HSEsol+SOC predicts that a 2D sheet of TaSe2 [Cmce] (thickness 1 layer) has a calculated band gap of 0.00 eV. As measured, bulk TaSe2 (2H, P63/mmc) has a band gap of 0 eV (a metal, no gap). DFT-HSE06 predicts that a film with its surfaces parallel to the (10-11) planes of Ba2Sr7 (approx. thickness: 10 Å, orientation: {811} (parent cubic basis), substitution: Eu for outermost Sr) has a calculated band gap of 0.00 eV. DFT-HSE06 gives the (010) facet of Y2Ni2Sn [Immm] (11.1 Å thick) a calculated band gap of 0.00 eV. HSEsol+SOC gives the (010) surface of BaHOBr [Pnma] (10.8 Å film) a calculated band gap of 5.25 eV. DFT-r2SCAN gives Al5NP4 [I-4] a calculated band gap of 1.84 eV. DFT-HSE06 gives LiBaAlF6 [P312] a calculated band gap of 9.26 eV. DFT-HSE06 predicts that the (100) facet of AgCd2GaS4 [I-42m] (14.4 Å thick) has a calculated band gap of 2.07 eV. Experimentally, bulk AgCd2GaS4 (Pmn21) has a band gap of 2.15 eV (300 K). DFT-HSE06 predicts that ordered Sn0.5Ge0.5C4 [Cm] has a calculated band gap of 0.82 eV.